CaMg3SiN4 (space group I41/a) | DFT-r2SCAN | compression modulus 129 GPa
VReTcP (space group I-4) | DFT-r2SCAN | compression modulus 286 GPa
tetragonal NaAlH4 | DFT-r2SCAN | compression modulus 21 GPa
CaCO3 (space group P212121) | DFT-r2SCAN | compression modulus 65 GPa [experiment: CaCO3 (calcite, R-3c): bulk modulus = 73.3 GPa (298 K, adiabatic, isotropic average)]
CrB-type ZrNi | DFT-PBE | compression modulus 139 GPa
EuZr2NbN4 (space group P63/mmc) | DFT-r2SCAN | compression modulus 218 GPa
Mn2WSi (space group Fm-3m) | DFT-PBE | compression modulus 276 GPa
RuB (space group P-6m2) | DFT-r2SCAN | compression modulus 326 GPa [experiment: bulk modulus = 261 GPa (powder)]
Sr2MgIrO6 (space group I4/m) | DFT-r2SCAN | compression modulus 143 GPa
CsUS3 (space group P63/mmc) | r2SCAN+rVV10 | compression modulus 18 GPa
LiSc3Al2 (space group P4/nmm) | DFT-r2SCAN | compression modulus 67 GPa
NpOs2Al (space group Fm-3m) | DFT-r2SCAN | compression modulus 212 GPa